DFT results

compound & space group & case & experiment & theory & remark & result \\
\hline
Si2GeC & P-4m2 & - & - & r2SCAN & doubtful: it includes the strain energy of another functional's geometry & mixing enthalpy with respect to F-43m SiC and F-43m SiGe 455.5 meV atom⁻¹ \\
Ga3AlP2Sb2 & No. 8 & Sb-site Te (next to 2 Al and 2 Ga), 1 in 8 & - & r2SCAN & - & lattice parameter a 15.12 Å; lattice constant b 4.132 Å; unit-cell parameter c 7.085 Å; average nearest-neighbor distance at the 4-coordinate dopant site 2.711 Å; ΔV/V (per-atom volumes) 0.469 % \\
(1 1 0)-oriented Hf3CN2 surface & No. 139 & 11.4 Å film & - & r2SCAN & - & calculated electronic band gap 0.00 eV \\
SnPbSe2 & - & sheet & - & HSEsol & doubtful & IP 4.43 eV \\
thallium gallium telluride (TlGaTe2) & No. 140 & - & volume = 30.48 Å³/atom (diffraction) & r2SCAN & - & volume per atom 31.7 A^3/atom \\
GeSSe & Cc & Ga substituting for Ge, 25% Ga & - & PBE+D3 & - & total spin moment per cell 0.917 μ_B; highest spin magnetic moment among all atomic sites 0.364 μ_B \\
hcp rhenium & No. 194 & - & - & r2SCAN & doubtful & mean magnitude of the group velocity on the Fermi surface 5.340 10⁵ m/s \\
Ni3Au3Sn2 & No. 166 & Au-site Zn (8-fold site), 8.33% Zn & - & PBEsol & - & density of electronic states g(E) within roughly 0.4 eV on either side of the Fermi level 0.475 states/eV per atom \\